DFT results

PbCdS2 (P3m1) by PBE0@PBE -> computed smallest direct gap 3.188 eV
trigonal InAl2Sb3 (P3m1, #156) by r²SCAN -> computed smallest direct gap 0.895 eV
monoclinic InAlGa2S6 (Cm, #8) by HSE06@PBE -> computed smallest direct gap 2.631 eV
orthorhombic HfTiO4 (Pmn21, #31), under uniaxial strain of -1.5% in the [010] direction by RPBE -> computed smallest direct gap 3.561 eV
monoclinic SnSi4 (Cm, #8), biaxially strained by +1% in the (010) plane, cell otherwise fixed by HSE06@PBE -> computed smallest direct gap 1.044 eV
tetragonal Sr2SnTiO6 (P4/mmm, #123) by HSE06 -> computed smallest direct gap 3.844 eV
cubic VCoSi (F-43m, #216) by AM05 -> computed smallest direct gap 1.050 eV
tetragonal BaPbZr2O6 (P4/mmm, #123) by GW (G0W0@PBE) -> computed smallest direct gap 4.082 eV
tetragonal BaTiO3 (P4mm), +1.6% biaxial strain in the (100) plane by PW91 -> computed smallest direct gap 2.284 eV; vs expt.: unstrained BaTiO3 (P4mm): smallest direct gap 3.05 eV (298 K, optical absorption)
monoclinic AlGaO3 (Cm, #8) by PBE0@PBE -> computed smallest direct gap 5.597 eV; vs expt.: AlGaO3 (alloy, R-3c): band gap 6.45 eV (film, XPS energy-loss onset)
alpha-Sn2P2O7 (P21/c, #14), ε_biax = +3% in the (001) plane by PBE0@PBE -> computed smallest direct gap 5.298 eV
α-CsSnI3 (Pm-3m, #221), under uniaxial strain of -1% in the [001] direction by HSE06 -> computed smallest direct gap 0.787 eV